As measured, ZnSe (zinc blende, F-43m) has a highest zone-centre phonon of 205 cm⁻¹ (powder, 300 K, Raman scattering). According to PET-OMAD-S (machine-learned potential), ZnSe (P6222) (remark: without LO-TO splitting) has an ω_max(Γ) of 236 cm-1.
At the SevenNet-l3i5 (machine-learned potential) level, Mn3PtZn4 (Cmmm) (remark: without LO-TO splitting) shows an ω_max(Γ) of 246 cm-1.